Compound; Symmetry; Functional; Result; lab value
2H-molybdenum(IV) telluride; P6_3/mmc; HSE06; calculated smallest direct band-gap energy E_g,dir 1.41 eV; smallest direct gap 1.06 eV (roughly, as the A exciton's energy, at an unstated temperature, by spectroscopic ellipsometry, on exfoliated multilayer flakes)
tetragonal LuPd2Au; I-4m2; r²SCAN; "r2SCAN electron-phonon resistivity at room temperature in the lowest-resistivity direction 6.23 uOhm cm; resistivity anisotropy ρ_max/ρ_min (r2SCAN) 1.23; r2SCAN electron-phonon resistivity at 77 K in the Ziman approximation 1.36 uOhm cm; phonon-limited (1/ρ)(dρ/dT) at room temperature from r2SCAN 0.349 % per K; electron momentum relaxation time at room temperature (Drude model) 28.7 fs; unscreened plasma frequency ω_p from the r²SCAN functional 4.89 eV"; -
tetragonal Li2TiNiAl4; P4/mmm; PBE; "volumetric mass density 3.29 g/cm³; energy above the lowest-energy combination of other phases 75 meV per atom; crystal binding energy relative to isolated atoms 3.70 eV atom⁻¹; DOS at E_F 0.39 per eV per atom"; -
monoclinic CaBeB2O5; P2_1/c; r²SCAN; atomic volume 9 Å³ per atom; volume 9.16 Å³/atom (diffraction)
orthorhombic CsPbF3 (caesium lead fluoride); Ima2; PBEsol; volumetric mass density 6.02 g/cm³; CsPbF3 (Pm-3m): density 6 g/cm³
cubic Cs2RbSbO3; P2_13; r²SCAN; calculated smallest direct band-gap energy E_g,dir 3.32 eV; -
Hg3Sb2OF6; C2; r²SCAN; calculated energy band gap 2.5 eV; -
cubic Mg2RhSb; Fm-3m; r2SCAN, for the best-conducting or the mean polarisation; lowest plasmon energy (best-conducting or mean polarization) 15.04 eV; -
hexagonal ScTe (scandium monotelluride); P6_3/mmc; r²SCAN; E_form -1.3 eV atom⁻¹; -
tetragonal CsMnBi; P4/nmm; HSE06; calculated smallest direct band-gap energy E_g,dir 1.27 eV; -
tetragonal Y2ScMg2Ga; P4/mmm; PBEsol; E_form -0.3 eV atom⁻¹; -
orthorhombic GaSbO4 (gallium antimonate); P2_12_12; r²SCAN; E_form -1.8 eV atom⁻¹; -